With a hybrid's calculation of manganese's light (HSE06 ΔSCF on r²SCAN+U's structure, scaled to measurement), we obtain for Li2CaMgF6 (Iba2) an emission energy E_em of Mn²⁺ of 2.32 eV.
Calculations on aluminum-doped 4H-SiC with a doping concentration of 10^20.7 cm⁻³, annealed at 1200 °C after growth at 2000 °C, an anion share of 0.5 and a hydrogen pressure of 10^−1 bar with VASP (PBEsol with hybrid band edges) (remark: hydrogen from H2 or its compound with the anion, whichever gives it the lower chemical potential; in holes, at the solubility limit) yield a log10 of the maximum achievable doping in cm⁻³ of 17.29.